Compound, Space group, Case, Method, Cell volume per atom [Å3/atom], experimental value
La2InSbTe6, Cm, -, vdW-DF3-opt2, 36.3, -
tetragonal ordered Sn0.75Ge0.25O2, P-4m2, at p = 2.5 GPa, rigid-ion Morse (force field), 12.3, -
monoclinic Bi4Hf3Y4Zr, C2/m, -, HISS, 26.1, -
monoclinic In4La4SSe, C2/m, -, HISS+SOC, 28.5, -
trigonal AuNi2Sn2, P3m1, at p = 9 GPa, HSE06, 15.8, -
monoclinic GePbSi4, Cm, -, LDA, 22.2, -
rhombohedral Mg5SSeTe3, R3m, +1.6% uniaxial strain parallel to [0001], r2SCAN, 30.0, -
orthorhombic Cs2PdTe2, Immm, -, WC, 37.0, -
Sn5SSe3Te, R3m, -, HSE06, 28.1, -
rhombohedral BaNi3, R-3m, -1% uniaxial strain parallel to [0001], PET-OMat-S (machine-learned potential), 19.5, -
B4PAs2Sb, Pmm2, -, GFN1-xTB (tight binding), 13.6, -
Sn2GeSi7, R3m, -, PBEsol, 22.9, -
monoclinic Ag2CO3, P21/m, at p = 5 GPa, LDA, 10.9, Ag2CO3 (P21/m) at ambient pressure: volume 12.57 Å³/atom (diffraction)
BaHBrCl, Pm, -0.5% biaxial strain in the (001) plane, r2SCAN+D4, 26.7, -
trigonal Ba3Bi2FeO9, P-3m1, -, PET-OMat-S (machine-learned potential), 15.6, -
rhombohedral CdSSeZn, R3m, -3% uniaxial strain parallel to [0001], Stillinger-Weber (force field), 23.2, -